Computed values

YNb3O6 (P-62m) was studied in DFT-HSE06, where its theoretical E_g (direct) equals 2.28 eV and its crystal density equals 6.10 g/cm3. Within DFT-HSE06, Cu2SnSiS4 (P31) is found to have a theoretical E_g (direct) of 2.49 eV, a theoretical fundamental gap including spin–orbit effects of 2.33 eV, a crystal density of 4.10 g/cm3 and a formation energy ΔE_cp relative to the most competing phases of 18 meV/atom. Experiment gives Gd2MoO6 (C2/c) a band gap of 3.28 eV (powder, absorption edge from reflection spectrum). Gd2MoO6 (C2/c) was studied in DFT-HSE06, where its theoretical E_g (direct) equals 3.46 eV and its theoretical fundamental gap including spin–orbit effects equals 3.45 eV. Ti9Sn4O26 (I41/amd) was studied in B3LYP, where its theoretical E_g (direct) equals 4.06 eV, its theoretical fundamental gap including spin–orbit effects equals 3.85 eV, its crystal density equals 4.57 g/cm3 and its formation energy ΔE_cp relative to the most competing phases equals 47 meV/atom. NaSrCaGeN3 (C2/m) was studied in r²SCANh, where its theoretical E_g (direct) equals 3.15 eV, its crystal density equals 4.24 g/cm3 and its formation energy ΔE_cp relative to the most competing phases equals -1 meV/atom. K2PrSbS4 (P-1) was studied in DFT-HSE06 (remark: 4f levels left out), where its theoretical E_g (direct) equals 2.55 eV and its theoretical fundamental gap including spin–orbit effects equals 2.00 eV. When InSe (rhombohedral, R3m) is measured, the smallest direct gap is 1.35 eV and the density is 5.53 g/cm³. monoclinic InSe (C2/m) was studied in HSE06+D3, where its theoretical E_g (direct) equals 1.72 eV, its crystal density equals 6.46 g/cm3 and its formation energy ΔE_cp relative to the most competing phases equals -32 meV/atom. Li3Zr3TiNi4In3Pb (R3m) was studied in DFT-HSE06, where its theoretical E_g (direct) equals 0.67 eV, its crystal density equals 7.75 g/cm3 and its formation energy ΔE_cp relative to the most competing phases equals 42 meV/atom. Experimentally, BaTiO3 (P63/mmc) has a density of 5.806 g/cm³ (hexagonal). Experimentally, BaTiO3 (P4mm) has a smallest direct gap of 3.05 eV (298 K, optical absorption) and a band gap of 3.05 eV (approximate value). Within DFT-HSE06, hexagonal BaTiO3 (P63/mmc) is found to have a theoretical E_g (direct) of 3.36 eV, a theoretical fundamental gap including spin–orbit effects of 3.36 eV, a crystal density of 5.92 g/cm3 and a formation energy ΔE_cp relative to the most competing phases of 5 meV/atom. As measured, TlInSe2 (I4/mcm) has a smallest direct gap of 1.36 eV (TlSe type, single crystal, forbidden direct transition fit, optical absorption). tetragonal TlInSe2 was studied in DFT-HSE06, where its theoretical E_g (direct) equals 1.10 eV. Si3PON5 (Pc) was studied in DFT-HSE06, where its theoretical E_g (direct) equals 6.08 eV. Within DFT-HSE06, Ca2(O2)F2 (P-1) is found to have a theoretical E_g (direct) of 5.80 eV. Within DFT-r2SCAN, ZnIn3AsSe4 (R3m) is found to have a theoretical E_g (direct) of 1.48 eV. Within DFT-HSE06, Mg4Be16Se17S3 (P-4m2) is found to have a theoretical E_g (direct) of 3.37 eV. Within DFT-HSE06, Rb2Pt (Pn-3m) is found to have a theoretical E_g (direct) of 1.82 eV and a theoretical fundamental gap including spin–orbit effects of 1.21 eV. Within DFT-r2SCAN, BaAcScZrO6 (P1) is found to have a theoretical E_g (direct) of 4.42 eV. Within DFT-HSE06, YCuZnAsP (P3m1) is found to have a theoretical E_g (direct) of 1.33 eV. CuHgZnGaTe4 (I-4) was studied in DFT-HSE06, where its theoretical E_g (direct) equals 1.16 eV. Si7P8 (C2/m) was studied in DFT-HSE06, where its theoretical E_g (direct) equals 0.91 eV, its crystal density equals 2.15 g/cm3 and its formation energy ΔE_cp relative to the most competing phases equals 42 meV/atom. La4YbSi3O13 (P63) was studied in DFT-r2SCAN, where its theoretical E_g (direct) equals 0.51 eV. Within DFT-HSE06, Mg2GaAsN4 (I-4) is found to have a theoretical E_g (direct) of 4.00 eV and a theoretical fundamental gap including spin–orbit effects of 4.00 eV. Within DFT-HSE06, K2SiS4 (C2/m) is found to have a theoretical E_g (direct) of 3.55 eV. SrCaScInTe4 (P2/m) was studied in DFT-HSE06, where its theoretical E_g (direct) equals 1.38 eV. As measured, BeH2 (amorphous) has a density of 0.65 g/cm³ (298 K). Within DFT-HSE06, alpha-BeH2 (Ibam) is found to have a theoretical E_g (direct) of 6.67 eV, a crystal density of 0.78 g/cm3 and a formation energy ΔE_cp relative to the most competing phases of -76 meV/atom.